DFT results

Q: What does HSE06 hybrid DFT give for Mg16Nb31VO96 (P1)?
A: The computed band gap is 4.2 eV.

Task: estimate the G0W0 with spin-orbit coupling result for CdSe (P63mc).
Answer: computed band gap 1.6 eV
Experiment gives CdSe (hexagonal (α)) a band gap of 1.7 eV (direct).

Q: What does HSE06+D3 give for MnVOF5·4H2O (P1)?
A: The computed band gap is 2.7 eV.

Q: What does r²SCANh give for Ti6Nb17MoO36 (P1)?
A: The computed band gap is 1.0 eV.

Q: What does HSE06 hybrid DFT give for SrB2S4 (R-3)?
A: The computed band gap is 3.8 eV.

Task: estimate the HSE06+D3 result for CaZn2As2 (P-3m1).
Answer: computed band gap 1.3 eV

Q: What does HSE06 hybrid DFT give for Rb2Pb2Te3 (Pnma)?
A: The computed band gap is 1.6 eV.

Q: What does DD-r²SCANH with spin-orbit coupling give for BaY2O4 (Pnma)?
A: The computed band gap is 5.9 eV.

Task: estimate the r2SCAN meta-GGA result for ScIrGe (Pnma).
Answer: computed band gap 0.0 eV

Q: What does HSE06 hybrid DFT give for Mg7Ta16SbO48 (Fmmm)?
A: The computed band gap is 0.0 eV.

Q: What does r²SCAN+rVV10 give for ordered ZnTe0.75Se0.25 (I-42m)?
A: The computed band gap is 1.7 eV.

Q: What does GW (G0W0@HSE06) give for AgCd2GaO4 (I-42m) (start: HSE06)?
A: The computed band gap is 1.7 eV.

Task: estimate the an optimally tuned hybrid with spin-orbit coupling result for chalcopyrite CuGaS2.
Answer: computed band gap 2.3 eV
Experiment gives it a band gap of 2.4 eV (chalcopyrite, direct).

Q: What does r2SCAN meta-GGA give for Tb6AuTe5 (C2/m) (remark: 4f levels left out)?
A: The computed band gap is 0.0 eV.

Task: estimate the r²SCANh result for Zn15BO16 (Cm).
Answer: computed band gap 0.0 eV

Q: What does HSE06 hybrid DFT give for VBO4 (I-4)?
A: The computed band gap is 4.6 eV.

Q: What does HSE06 hybrid DFT give for Ag2MgSiSe4 (I-42m)?
A: The computed band gap is 1.8 eV.

Q: What does HSE06+D3 give for Ag2SnTeS2 (Cmc21)?
A: The computed band gap is 1.2 eV.

Q: What does DD-r²SCANH with spin-orbit coupling give for RbNaSe2O7 (P-1)?
A: The computed band gap is 8.0 eV.

Task: estimate the HSE06 with spin-orbit coupling result for BiScSe3 (P21/m).
Answer: computed band gap 1.2 eV

Q: What does r2SCAN meta-GGA give for Mg3TaIr4 (P4/mmm)?
A: The computed band gap is 0.0 eV.

Task: estimate the HSE06 hybrid DFT result for LiCuZrTe3 (C2/m).
Answer: computed band gap 0.7 eV

Task: estimate the HSE06 hybrid DFT result for BaLa3Se4 (P63/mmc).
Answer: computed band gap 0.0 eV

Task: estimate the HSE06 hybrid DFT result for Ag3PTe4 (Pmn21).
Answer: computed band gap 0.6 eV

Q: What does HSE06 hybrid DFT give for Cu16Zn7FeSn8Se24S8 (P1)?
A: The computed band gap is 0.9 eV.

Q: What does HSE06 hybrid DFT give for HoSb (Fm-3m) (remark: 4f levels left out)?
A: The computed band gap is 0.0 eV.

Q: What does DD-r²SCANH with spin-orbit coupling give for Y3InO6 (P1)?
A: The computed band gap is 5.9 eV.
As measured, Y1.5In0.5O3 (alloy, Ia-3) has a band gap of 4.7 eV (film, UV-vis transmission).

Task: estimate the r²SCAN+rVV10 result for ZnPdF6 (R-3).
Answer: computed band gap 2.2 eV

Task: estimate the r2SCAN meta-GGA result for Gd12BiTa3O28 (C2/m).
Answer: computed band gap 2.6 eV

Q: What does HSE06 hybrid DFT give for Ca3TeO6 (P21/c)?
A: The computed band gap is 5.6 eV.

Q: What does DFT (PBEsol) give for TaRu3 (Pm-3m)?
A: The computed band gap is 0.0 eV.

Q: What does HSE06 hybrid DFT give for In2SeS2 (P61)?
A: The computed band gap is 2.5 eV.